r2SCAN run on Nb3B4 (Immm) finished: zero-point lattice expansion ΔV/V = 0.67 % of volume, equilibrium volume at 300 K = 10.55 Å³/atom, density at 300 K = 7.24 g/cm³, bulk modulus without zero-point or thermal effects = 282 GPa, bulk modulus (0 K) = 276 GPa, bulk modulus (300 K) = 274 GPa [expt.: volume = 10.97 Å³/atom (diffraction), density = 7.32 g/cm³ (X-ray)]
r2SCAN run on L12 NbRu3 finished: zero-point lattice expansion ΔV/V = 0.29 % of volume, equilibrium volume at 300 K = 14.63 Å³/atom, density at 300 K = 11.24 g/cm³, bulk modulus without zero-point or thermal effects = 286 GPa, bulk modulus (0 K) = 283 GPa, bulk modulus (300 K) = 277 GPa